Computed values

| formula | space group | functional | result | experimental value |
|---|---|---|---|---|
| spinel MnFe2O4 | No. 227 | r²SCAN+U | rigidity modulus 64.8 GPa; tensile modulus 173 GPa; lateral contraction ratio ν 0.33; density 4.93 g/cc; inverse volume compressibility 172 GPa; universal elastic anisotropy index 0.56 | density 4.99 g/cm³ (jacobsite, spinel, 298 K, X-ray diffraction), bulk modulus 185 GPa (spinel) |
| NaCl-type HoBi | - | r²SCAN+rVV10 | E_f -1.10 eV/atom | formation enthalpy -224 kJ/mol (powder, 298 K, high-temperature direct synthesis calorimetry) |
| NaSbO2F2 | No. 14 | r²SCAN | E_f -2.27 eV/atom | - |
| intermetallic Mg6Zn2Al | No. 71 | r²SCAN | unscreened Drude ħω_p 5.62 eV; smallest principal value of unscreened ħω_p 5.27 eV; lowest plasmon energy ħω_pl 11.78 eV; quasi-static Q_LSPR (−ε1/ε2) at 633 nm 1.7; opaque-surface solar absorptance α_sol 16 %; light transmittance τv of a 10 nm layer 17 % | - |
| KBaPO4 | No. 62 | r²SCAN | conduction-band effective mass 0.50 m_e | - |
| Sr3Pd2Ag4 | C2/m | r²SCAN | N_4d(EF) of Sr in states/(eV·Sr atom) 0.37; N_4d(EF) of Pd in states/(eV·Pd atom) 0.14; N_4d(EF) of Ag in states/(eV·Ag atom) 0.032 | - |
| intermetallic TiGa2Al | No. 119 | r²SCAN | DOS at the Fermi level 0.34 per eV per atom | - |
| intermetallic Sc8OsAg2 | No. 12 | r²SCAN | number of electrons in occupied 3d states per Sc atom 1.9; EF-referenced center of mass of the occupied Sc 3d partial DOS -1.30 eV; number of electrons in occupied 5d states per Os atom 7.2; EF-referenced center of mass of the occupied Os 5d partial DOS -2.35 eV; number of electrons in occupied 4d states per Ag atom 9.7; EF-referenced center of mass of the occupied Ag 4d partial DOS -5.40 eV | - |
| zinc palladium platinum oxide ZnPd2PtO6 | No. 65 | r²SCAN | lightness (L*) 73; redness (a*) -2; b* (CIELAB color) 3; CIELAB chroma C* 4 | - |
| lithium calcium phosphide Li4CaP2 | No. 166 | r²SCAN | splitting of the top two valence bands 0.00 eV | - |
| intermetallic La2Pd2Cu15 | No. 166 | r²SCAN | lightness (L*) 80; redness (a*) 1; b* (CIELAB color) -2; CIELAB chroma C* 3 | - |
| intermetallic TiMn2Al5 | No. 139 | r²SCAN | avg. Im ε_inter for λ from 800 to 2500 nm 34 | - |
| Y2ScRhGa3Ge2 | No. 38 | r²SCAN | Im ε_inter at ħω = 3 eV 18; Im ε_inter at ħω = 5 eV 8.9 | - |
| Sc3Zr2TaN6 | C2/m | r²SCAN | Im ε_inter at ħω = 0.5 eV 29; Im ε_inter at ħω = 0.75 eV 8.6; Im ε_inter at ħω = 1 eV 21; Im ε_inter at ħω = 1.25 eV 10; Im ε_inter at ħω = 1.5 eV 4.9; Im ε_inter at ħω = 2 eV 1.8 | - |
| TlSmP2Se6 | No. 4 | r²SCAN+rVV10 | ratio of bulk to shear moduli (K/G) 1.95; longitudinal wave speed cL 2.95 km/s; transverse speed of sound 1.63 km/s; Debye velocity 1.82 km/s; Debye temp. 182 K; minimum phonon thermal conductivity 0.39 W/(m·K) | - |
| orthorhombic FeGaO3 | - | r²SCAN+U | K0 193 GPa | bulk modulus 226 GPa (Pc2_1n) |